First-principles data

FeNiPtCu in Pmmm; r2SCAN meta-GGA; net moment 1.11 μB/atom
WMoTe$_2$S$_2$(100) surface in Pmc2$_1$; r2SCAN+rVV10; surface energy 1.08 J/m2
Ti-W-Re compound TiWRe$_2$ in Fm$\bar{3}$m; Meep, on r2SCAN; wire-grid extinction ratio at 365 nm 49.2 dB; wire-grid transmittance at 365 nm 59 %
Cu$_2$AlGe$_2$Si$_2$BAs$_8$ in P$\bar{4}$, wavelength: 193; HSE06 with independent particles; absorption coefficient at 193 nm on HSE06's bands 180.19 per μm; electronic permittivity by independent particles on HSE06's bands 11.70
sodium aluminum oxide (Na$_2$Al$_4$O$_7$) in P$\bar{1}$; DFT (PBEsol); electronic permittivity 3.00; lowest optical vibration at Γ 71 cm⁻¹; polar coupling factor 1/ε∞ − 1/ε0 0.264
bismuth vanadium oxide (Bi$_5$V$_3$O$_{15}$) in P1; r2SCAN+U; density 7.33 g/cm³; energy above competing phases 8 meV/atom
GaAsO4 in I41md; r2SCAN meta-GGA; density 6.05 g/cm³; energy above competing phases 54 meV/atom; cohesive energy 4.44 eV/atom; vs measured: GaAsO4 (hexagonal, P3121): density = 4.2 g/cm³
La$_2$MgGeO$_6$ in R$\bar{3}$, temperature: 300; Boltzmann equation in r2SCAN; mean lattice thermal conductivity in r2SCAN at 300 K 3 W/(m K); lattice thermal conductivity in its worst direction at 300 K by the Boltzmann equation in r2SCAN 2.69 W/(m K); ratio of the best direction's lattice thermal conductivity to the worst's at 300 K by the Boltzmann equation in r2SCAN 1.38; mean width of the phonons, as a share of their frequency, at 300 K by the Boltzmann equation in r2SCAN 2.86 %; share of the lattice thermal conductivity that is tunnelling between modes at 300 K by the Boltzmann equation in r2SCAN 12.67 %
Cu-Zn-Al compound Cu$_6$Zn$_2$Al in Cmmm; r2SCAN meta-GGA; energy of formation -0.14 eV/atom
Er-Sc-Zr-Ru compound ErScZr$_2$Ru$_4$ in P4/mmm, (100) face; r2SCAN meta-GGA; surface energy 2.18 J/m2
BiAsO2S in P21/c, (010) surface; r2SCAN+D4; surface energy 0.31 J/m2
CaLaTiMoO$_6$ in P2$_1$; r2SCAN+U; energy of formation -3.21 eV/atom
BaMgThTiO$_6$ in Pc; HSE06 hybrid DFT; theoretical band gap 4.83 eV
Fe2TiSi in Fm-3m, temperature: 600, doping: 21; r2SCAN's bands with HSE06's correction to the gap (with spin-orbit coupling); theoretical band gap with spin-orbit coupling, negative for an overlap 1.91 eV
silver cadmium tin telluride (Ag$_2$CdSnTe$_4$) in Pc, temperature: 300; Boltzmann equation in PET-MAD, on a structure that the potential relaxed and DFT didn't; share of the lattice thermal conductivity that is tunnelling between modes at 300 K by the Boltzmann equation in a learned potential 8.81 %; share of the heat-carrying phonons' scattering that is by four-phonon collisions at 300 K by the Boltzmann equation in a learned potential 22.7 %; free path beyond which half of the heat is carried at 300 K by the Boltzmann equation in a learned potential 62.5 nm; lattice thermal conductivity along a at 300 K by the Boltzmann equation in a learned potential 1.06 W/(m K); lattice thermal conductivity along b at 300 K by the Boltzmann equation in a learned potential 1.08 W/(m K); lattice thermal conductivity along c at 300 K by the Boltzmann equation in a learned potential 1.13 W/(m K)
copper titanium oxide (CuTiO$_3$) in P$\bar{1}$, gap: G0W0, wavelength: 193, period: 100, width: 30, height: 150; r2SCAN+U with the gap of VASP's G0W0 from r2SCAN, with independent particles; film's refractive index n at 193 nm 2.27; film's extinction coefficient k at 193 nm 0.85
Zn-Ga-Al compound Zn$_3$GaAl$_4$ in R$\bar{3}$m; DFT (PBEsol); bulk modulus 82 GPa
MgCd2As2 in P42/nmc; r2SCAN+rVV10; shear modulus 22 GPa; Young's modulus 59 GPa
copper palladium oxide (CuPd$_3$O$_4$) in Pnnm, temperature: 300; Boltzmann equation in r2SCAN+U (remark: without scattering by spins); mean lattice thermal conductivity in r2SCAN+U at 300 K 54.5 W/(m K); lattice thermal conductivity in its worst direction at 300 K by the Boltzmann equation in r2SCAN+U 53.38 W/(m K); ratio of the best direction's lattice thermal conductivity to the worst's at 300 K by the Boltzmann equation in r2SCAN+U 1.06
Ti$_4$Ge$_2$N$_7$ in R$\bar{3}$m; r2SCAN meta-GGA; energy of formation -1.24 eV/atom
cesium copper oxide (CsCuO) in I4$_1$/amd; r2SCAN meta-GGA; volume 27.0 Å³/atom; vs measured: CsCuO (Ama2): volume = 25.60 Å³/atom (diffraction)
BiInTeSe in R3m; HSE06+D3; density 7.70 g/cm³; energy above competing phases 81 meV/atom
cesium lead antimonide (CsPbSb) in P6$_3$mc, temperature: 600, bands: hse06, carriers: holes, doping: 19; r2SCAN's bands fitted to HSE06's (with spin-orbit coupling); band gap of the bands used, in HSE06 with spin-orbit coupling 0.31 eV
magnesium mercury sulfide (Mg$_4$HgS$_5$) in I4/m; HSE06 hybrid DFT; theoretical least direct gap 2.11 eV
gallium telluride (GaTe) in P$\bar{3}$m1; r2SCAN+rVV10; shear modulus 16 GPa; Young's modulus 40 GPa
terbium hafnium sulfide (Tb$_3$HfS$_6$) in P2$_1$/m; r2SCAN+rVV10; bulk modulus 97 GPa
CdAl2O4 in R-3, wavelength: 213, thickness: 1000, diameter: 30, bias: 2, gap: HSE06, bands: semilocal; HSE06, with r2SCAN's spin-orbit correction; theoretical band gap in the photodiode 4.49 eV
cesium gallium antimonide (CsGa$_3$Sb$_4$) in C222; r2SCAN+rVV10; energy of formation -0.29 eV/atom
thorium cobalt germanide (ThCoGe) in Pnma; r2SCAN meta-GGA; net moment 0.32 μB/atom
bismuth antimonide (Bi$_8$Sb) in P$\bar{3}$m1; r2SCAN, intrinsic part, bands filled at 300 K; spin Hall conductivity in r2SCAN with the spin along its own flow 208 ħ/e S/cm; spin Hall conductivity in r2SCAN 25 ħ/e S/cm
normal spinel MgGa$_2$O$_4$; r2SCAN, quasi-harmonic to first order; mean linear thermal expansion at 300 K by r2SCAN 6.6 10⁻⁶/K; mean linear thermal expansion from 300 to 1000 K by r2SCAN 8.4 10⁻⁶/K; mean Grüneisen parameter at 300 K by r2SCAN 1.23; thermal pressure coefficient at 300 K by r2SCAN 3.60 MPa/K; vs measured: linear thermal expansion coefficient = 6 10⁻⁶/K (spinel, single crystal, 298 K, dilatometry)
Sc-Tc-Cu compound Sc$_2$TcCu in Fm$\bar{3}$m; r2SCAN+rVV10; bulk modulus 122 GPa